compound  symmetry  case  theory  result  measured
MnTiO$_{3}$-II  -  ε$_{biax}$ = -1.5% in the (0001) plane  PBEsol  largest local magnetic moment (spin contribution) 3.988 Bohr magnetons; ΔE vs. the undeformed cell 4.647 meV per atom; average of the two in-plane principal stresses (tension taken as positive) -4.374 GPa  unstrained MnTiO3 (R3c): ordered moment 3.9 μB (for Mn, at 2 K, by neutron diffraction)
NiI$_{2}$  C2/m  -  rVV10  largest local magnetic moment (spin contribution) 1.252 Bohr magnetons  ordered moment 1.6 μB (for Ni, 4.2 K)
Si  C2/m  ε$_{biax}$ = -0.8% in the (001) plane  PET-OMat-S (machine-learned potential)  ΔE vs. the undeformed cell 1.245 meV per atom; average of the two in-plane principal stresses (tension taken as positive) -1.198 GPa  -
RuB$_{4}$  Pnnm  4 GPa  PBEsol  density of electronic states g(E) within roughly 0.2 eV on either side of the Fermi level 0.246 states/eV per atom  -